First-principles data

According to HSE06 hybrid DFT, yttrium monocarbide (space group Cmcm) has a volume per atom of 16.0 Å3/atom.

At the r2SCAN meta-GGA level, Cu₃YZn₂ (space group Cmmm) shows a volume per atom of 15.3 Å3/atom.

According to HSE12s+SOC, Ti2NbSi2 (space group P4/mbm) (+3% uniaxial strain along [110]) has a volume per atom of 15.3 Å3/atom.

According to rev-vdW-DF2, SrAlGaPo4 (space group I222) has a volume per atom of 36.2 Å3/atom.

At the DFT (PBEsol) level, HfW2N3 (space group R32) shows a volume per atom of 10.5 Å3/atom.

According to r2SCAN meta-GGA, Al₇GaN₈ (space group Cmmm) (under biaxial strain of +2% in the (001) plane) has a volume per atom of 8.7 Å3/atom.

According to TPSS, LiNSr₂Te (space group P4/mmm) has a volume per atom of 23.9 Å3/atom.

According to PET-OMat-S (machine-learned potential), Hg₃MgTe₄ (space group P4̄3m) has a volume per atom of 36.3 Å3/atom.

Experimentally, GaNbO4 (C2) has a volume of 12.59 Å³/atom (diffraction). At the mBEEF level, gallium niobate (space group F4̄3m) shows a volume per atom of 24.7 Å3/atom.

According to SG4, InNiSn (space group Ima2) has a volume per atom of 18.1 Å3/atom.

Experiment gives NiSe2 (Pa-3) a volume of 17.65 Å³/atom (diffraction). At the rVV10 level, NiSe2 (space group P-3m1) shows a volume per atom of 19.0 Å3/atom.

Measurements on SrTiO3 (I4/mcm) find a volume of 11.84 Å³/atom (diffraction). At the r2SCAN meta-GGA level, tetragonal strontium titanate (space group I4/mcm) shows a volume per atom of 11.9 Å3/atom.

In experiments on PtB (P63/mmc), the volume is 9.91 Å³/atom (diffraction). At the SevenNet-l3i5 (machine-learned potential) level, platinum monoboride (space group I4/mmm) shows a volume per atom of 13.6 Å3/atom.

According to r2SCAN meta-GGA, BiOS (space group I4/mmm) has a volume per atom of 18.9 Å3/atom.

At the r2SCAN+SOC level, Ge₂HfTa₂Zr (space group I4mm) (+1% [110] uniaxial strain) shows a volume per atom of 18.5 Å3/atom.

According to optB88-vdW, Zn2CdGe3As6 (space group C2) has a volume per atom of 25.1 Å3/atom.

According to AM05, As₃HfY₂ (space group P3̄m1) has a volume per atom of 22.0 Å3/atom.

According to DFT (PBEsol), Sc4PAs3 (space group Cmmm) has a volume per atom of 19.4 Å3/atom.

In experiments on LiO (P63/mmc), the volume is 8.37 Å³/atom (diffraction). At the r2SCAN+D3(BJ)-ATM level, lithium peroxide (space group P4₂/mnm) shows a volume per atom of 9.4 Å3/atom.

At the r2SCAN meta-GGA level, CaMgPH (space group R-3m) (-1% biaxial strain in the (11-20) plane) shows a volume per atom of 18.3 Å3/atom.

At the PBEsol+SOC level, Ge₂SiSn (space group P3m1) (at 3 GPa) shows a volume per atom of 23.9 Å3/atom.

At the r2SCAN+rVV10 level, Cu₂Mg₃Si₂Zn (space group P3m1) shows a volume per atom of 16.0 Å3/atom.

According to PET-OMat-S+D3(BJ) (machine-learned potential), Br₅H₂Sc (space group P1) has a volume per atom of 25.4 Å3/atom.

At the DFT-LDA level, CsGaHP (space group P3m1) shows a volume per atom of 21.6 Å3/atom.